Calculated properties

Q: What does GGA-PBE give for a 2D slab of ordered In₀.₅Ga₀.₅Se (remark: without LO-TO splitting)?
A: The highest optical phonon frequency at Γ is 261 cm⁻¹.

Task: estimate the r2SCAN meta-GGA result for H₁₂CuPbN₂O₆ (P1̄) (remark: doubtful: it includes the strain energy of another functional's geometry).
Answer: ΔHf -0.76 eV per atom

Task: estimate the r2SCAN meta-GGA result for Ba₁₀InAl₁₀Bi intermetallic (Pmm2) (+1.6% biaxial strain in the (001) plane).
Answer: maximum first-shell bond length around bismuth 3.765 Å and lattice strain Δd/d0 of the (001) planes -0.758 %

Experiment gives HfO2 (PbCl2 type, Pnma) a bulk modulus of 340 GPa.
Task: estimate the GGA-PBEsol result for o-hafnium oxide (Pca2₁).
Answer: B0 222 GPa

Q: What does LAK give for MnCoNi6 (P4/mmm) (remark: doubtful: it includes the strain energy of another functional's geometry)?
A: The ΔHf is -0.06 eV per atom.

Q: What does PBEsol+D3(BJ) give for the silver copper indium selenide AgCuIn₂Se₄ (Fmm2) (remark: doubtful: it includes the strain energy of another functional's geometry)?
A: The configurational energy (I4̄ ordering taken as zero) is 0.580 meV per atom.

Q: What does MACE-MPA-0 (machine-learned potential) give for FePb2TaO6 (Pmma) (remark: not the ground state)?
A: The highest zone-center phonon frequency of the computed cell is 813.9 cm⁻¹ and the configurational energy (C2/m ordering taken as zero) is 17.99 meV per atom.

Task: estimate the GGA-PBE result for the cadmium chromium selenide CdCrSe₂ (R3m) (-1% uniaxial strain along [11-20]).
Answer: magnetic moment per atom 1.00 μB/atom

Task: estimate the GGA-PBEsol result for the copper tin cadmium selenide CuSnCd₂Se₄ (C2/m) (at 12 GPa).
Answer: cell volume per atom 19.2 A^3/atom

As measured, Ge2N2O (Cmc21) has a volume of 13.68 Å³/atom (diffraction).
Task: estimate the SevenNet-0 (machine-learned potential) result for Ge₂N₂O (Cmc2₁).
Answer: cell volume per atom 14.3 A^3/atom

Task: estimate the GGA-PBE result for ε-FeSi (P213) (at 4 GPa).
Answer: cell volume per atom 10.9 A^3/atom

Task: estimate the PET-OMat-S (machine-learned potential) result for Ba2ZrMnO6 (P4/mmm).
Answer: elastic constant C44 88.18 GPa